First-principles data

CAM-B3LYP gives MgO (Fm-3m, #225) (+2% strain along [001], no Poisson relaxation) a calculated lowest direct bandgap of 9.704 eV. Measurements on unstrained MgO (Fm-3m) find a band gap of 7.8 eV.

TPSS gives Al2CO (R-3m, #166) a calculated lowest direct bandgap of 0.755 eV.